Simulation summary

SevenNet-0 (machine-learned potential) predicts that CdFeCs<sub>2</sub>C<sub>6</sub>N<sub>6</sub> [Fm-3m, #225] (+2.4% biaxial strain in the (001) plane) has a volume of 20.1 Å³ per atom.
SevenNet-0 (machine-learned potential) predicts that Hf<sub>2</sub>Ba<sub>2</sub>O<sub>5</sub>S [I4/mmm, #139] has a shear modulus (Hill average) of 80.30 GPa, a Young's modulus (Hill average) of 202.9 GPa, an elastic constant C11 of 292.8 GPa, an elastic constant C12 of 77.89 GPa, an elastic constant C13 of 73.83 GPa and an elastic constant C33 of 251.6 GPa.
SevenNet-l3i5 (machine-learned potential) gives ZnCdSrAs<sub>2</sub> [P3m1, #156] (+2% biaxial strain in the (0001) plane) an energy relative to the unstrained cell of 4.990 meV/atom and a mean in-plane stress, positive in tension of 1.553 GPa.
Measurements on KBS2 (R-3c) find a volume of 24.41 Å³/atom (diffraction). PET-OMat-S (machine-learned potential) predicts that potassium metathioborate (KBS<sub>2</sub>) [R3m, #160] has a volume of 20.4 Å³ per atom.
DFT-PBEsol predicts that rutile ZnF2 [P42/mnm] (+1.5% uniaxial strain along [001]) (remark: doubtful) has a hole mass (harmonic mean over directions) of 3.569 m_e.
DFT-r2SCAN predicts that GeSi<sub>2</sub>O<sub>6</sub> [C222, #21] (at 3 GPa) has a volume of 14.3 Å³ per atom.
r2SCAN+D3(BJ) gives hafnium tetrachloride (HfCl<sub>4</sub>) [C2/c, #15] a mean electronic relative permittivity of 3.117 and a long-wavelength refractive index (mean over directions) of 1.766.
MACE-MPA-0 (machine-learned potential) predicts that Au<sub>2</sub>Ba<sub>3</sub>O<sub>6</sub> [I4/mmm, #139] has an elastic constant C44 of 22.66 GPa, a Poisson's ratio (Hill average) of 0.348, a longitudinal speed of sound in a polycrystal of 3.863 km/s, a transverse speed of sound in a polycrystal of 1.867 km/s and an elastic Debye temperature of 240.3 K.